Calculated properties

Measurements on Ti3Pt (Pm-3n) find a volume of 15.91 Å³/atom (diffraction). Within HSE06, A15 Ti<sub>3</sub>Pt is found to have a volume of 15.7 Å^3/atom.
Within rVV10, CuZnBi (Cmcm) (remark: without LO-TO splitting) is found to have a highest-frequency Γ mode without LO–TO splitting of 208 cm-1.